DFT results

## cubic perovskite SrZrO3, at p = 7.5 GPa
r2SCAN meta-GGA results
remark: doubtful
hole eff. mass (directional harmonic avg.): 1.266 m_0

## tetragonal Mg3 Ni8 Pd1 (space group P-4m2, #115)
SevenNet-l3i5 (machine-learned potential) results
formation energy: -0.19 eV per atom

## tetragonal Al2 Ba1 O6 Ti1 (space group P4/mmm, #123)
rigid-ion Morse (force field) results
remark: without LO-TO splitting
highest optical phonon frequency at Γ: 856 cm⁻¹

## cubic Fe4 Hf1 Sc1 (space group F-43m, #216), +3% equibiaxial strain in (110)
PET-OMat-S (machine-learned potential) results
volume per atom: 14.6 A^3/atom

## tetragonal Sb1 Se5 Ta1 (space group I4mm, #107)
MACE-MPA-0 (machine-learned potential) results
lowest zone-center optical phonon frequency (negative if imaginary): -39.68 cm⁻¹

## tetragonal ordered Cd2Sn0.5Si0.5O4 (space group I-4, #82), -0.75% [001] uniaxial strain
HSE06@PBE results
theoretical E_gap: 2.47 eV

## rhombohedral Ag1 In1 Se2 (space group R-3m, #166)
optB88-vdW results
volume per atom: 23.4 A^3/atom
experiment: Ag1 In1 Se2 (I-42d): volume = 27.00 Å³/atom (diffraction)

## Mg3Se2S (space group Cmc21), +1.5% biaxial strain in the (010) plane
DFT (PBEsol) results
volume per atom: 25.2 A^3/atom

## tetragonal Hf1 O6 Ru1 Sr2 (space group P4/mmm, #123), at p = 8 GPa
DFT (PBE) results
magnetization M: 0.18 μ_B/atom

## RuNiGe4 (space group R-3m), +2% biaxial strain in the (11-20) plane
r2SCAN meta-GGA results
D(E) averaged from about 0.2 eV below to about 0.2 eV above E_F: 0.446 states/eV per atom

## rhombohedral Ga4 P3 (space group R-3m, #166)
optB88-vdW results
remark: doubtful
D(E) averaged from about 0.2 eV below to about 0.2 eV above E_F: 0.320 states/eV per atom

## WMoN2 (space group P-3m1), +5.4% shear strain between [0001] and [11-20]
DFT (PBE) results
theoretical E_gap: 0.00 eV

## ordered W0.5Mo0.5SSe, two-dimensional (2D) nanosheet, +3.2% equibiaxial in-plane strain
DFT (PBE) results
mean NN distance: 2.476 Å
thickness d from the bottommost to the topmost atom: 3.374 Å
minimum first-shell coordination distance d_min of Se: 2.558 Å
maximum first-shell bond length around selenium: 2.592 Å

## rhombohedral ordered CdSn0.5Ge0.5O3 (space group R3, #146)
HSE06 hybrid DFT results
theoretical E_gap: 2.69 eV

## tetragonal Hf1 O8 Sn3 (space group P-42m, #111), at p = 4 GPa
r2SCAN meta-GGA results
a-axis length: 5.012 Å
c: 5.290 Å
mass density: 8.280 g/cm3
mean NN distance: 2.012 Å
minimum first-shell coordination distance d_min of Hf: 2.071 Å
maximum first-shell bond length around hafnium: 2.071 Å

## tetragonal F4 Sc1 Tl1 (space group P4/mmm, #123), ε = +3% along [001], all other strain components zero
DFT (PBEsol) results
strain energy per atom: 2.916 meV/atom
uniaxial stress (tension positive): 1.856 GPa

## 2H-SnS2 (space group P-3m1)
GW (G0W0 from LDA) results
theoretical smallest direct gap: 2.575 eV
experiment: smallest direct gap = 2.88 eV (optical measurement)

## orthorhombic ordered Cd0.5Zn0.5S (space group Ima2, #46)
r2SCAN+rVV10 results
average electron effective mass: 0.17 m_0

## hexagonal ordered FeSe0.5Te0.5 (space group P-6m2, #187)
DFT (PBE) results
formation energy: 0.04 eV per atom

## rhombohedral Co3 Fe4 (space group R-3m, #166)
EAM (force field) results
elastic stiffness constant C44: 35.24 GPa
ν (Hill average): 0.372
longitudinal acoustic velocity (polycrystalline average): 4.741 km/s
transverse wave speed c_T in a polycrystalline solid: 2.138 km/s
elastic Debye temperature θ_D: 318.7 K

## trigonal Al2 As1 Ga1 P2 (space group P3m1, #156)
DFT (PBE) results
formation energy: -0.54 eV per atom

## tetragonal Co2 Ir1 Ta1 (space group P4/mmm, #123)
LDA (VWN) results
D(E) averaged from about 0.2 eV below to about 0.2 eV above E_F: 0.814 states/eV per atom
mean magnitude of the group velocity on the Fermi surface: 3.166 10⁵ m/s

## monoclinic Cd1 O6 Zn5 (space group Cm, #8)
PBE0@PBE results
theoretical smallest direct gap: 2.741 eV

## rhombohedral ordered Ge0.125Si0.875 (space group R3, #146), +2.4% equibiaxial strain in (0001)
DFT (PBEsol) results
D(E) averaged from about 0.2 eV below to about 0.2 eV above E_F: 0.125 states/eV per atom
strain energy per atom: 11.84 meV/atom
direction-averaged in-plane stress σ_ip (positive for tension): 4.108 GPa